Compound & Symmetry & Case & expt. & Functional & Remark & Calculated smallest direct gap [eV] \\
\hline
α-Cr$_2$O$_3$ & - & -2.25% strain applied along the [0001] axis & Cr2O3 (corundum, R-3c): smallest direct gap = 3.2 eV (film, 300 K, UV-Vis-IR absorption) & PBEsol & - & 1.516 \\
SiO$_2$ & Cc & -4.5% axial strain along [100] at fixed cross-section & unstrained SiO2 (P42/mnm): optical gap = 8.75 eV (single crystal, 290 K, optical absorption threshold) & PBE+D3 & - & 5.845 \\
Pb$_3$MgSnS$_5$ & I4mm & same cell size and shape as Pb$_3$CdSnS$_5$ & - & HSEsol & - & 0.749 \\
Cd$_3$HgS$_3$Se & Pm & - & - & B3PW91 & - & 1.605 \\
AgCoO$_2$ & R$\bar{3}$m & same cell size and shape as NaCoO$_2$ & - & HSEsol & doubtful: the step to a band edge, which was taken from another method's bands, may not hold here & 3.082 \\
InS & I4/mcm & pressurized to 2 GPa & InS (Pnnm) at ambient pressure: smallest direct gap = 2.45 eV (single crystal, 290 K, electroreflectance) & r2SCAN & - & 0.227 \\
α-Si$_3$N$_4$ & - & (0001) in-plane biaxial strain of -3%, no out-of-plane cell relaxation & unstrained Si3N4 (P31c): optical gap = 5.6 eV (powder, diffuse reflectance edge) & PBE+D2 & - & 5.107 \\
La5YO9 & Cm & -1.2% biaxial strain in the (010) plane & - & PBEsol & - & 3.897 \\
YAgO$_2$ & P6$_3$/mmc & (0001) plane strained biaxially by +1.2% & - & optB88-vdW & - & 2.672 \\
NaMn$_2$InTe$_4$ & I$\bar{4}$2m & +4.5% strain applied along the [110] axis & - & PBE & - & 1.412 \\
HfZrO4 & Cmmm & - & - & HSE06@PBE & - & 5.707 \\
Ba$_3$SrO$_4$ & Pm$\bar{3}$m & +4.5% strain applied along the [001] axis & - & PBE & - & 2.122 \\
SnSSe & Cc & - & - & PBE0 & - & 3.209 \\
In2Ga2SSe3 & P3m1 & -1% biaxial strain in the (0001) plane & - & PBE+D3(BJ) & - & 0.627 \\
WSSe & P$\bar{3}$m1 & - & WSSe (alloy, P63/mmc): optical gap = 1.77 eV (1 layer, micro-photoluminescence peak) & optB88-vdW & - & 1.626 \\
Y$_2$TaNbO$_8$ & C2 & - & - & HSE06@PBE & - & 5.861 \\
zincite (ZnO) & - & - & band gap = 3.2 eV (wurtzite) & HSEsol & - & 2.304 \\
ScBiTa2O4S4 & - & sheet & - & HSE06 & - & 2.763 \\
scheelite ZrGeO$_4$ & - & +1.5% strain applied along the [001] axis & - & PBE & - & 4.046 \\
ScIn$_2$N$_3$ & Cmc2$_1$ & +1% strain applied along the [001] axis & - & HSE06 & - & 2.700 \\
HfZrTiSe$_6$ & - & freestanding sheet, biaxially strained in plane by +1.2% & - & vdW-DF-cx & - & 0.211 \\
PbSeO$_3$ & P2$_1$/m & (001) plane strained biaxially by -1.6% & unstrained PbSeO3 (P21/m): band gap = 3.17 eV & rVV10 & - & 2.782 \\
AlBN$_2$ & P$\bar{6}$m2 & - & - & HSE06 & - & 3.627 \\
Rb$_2$ClBr & P4/mmm & (001) plane strained biaxially by -1.5% & - & PBE & - & 4.231 \\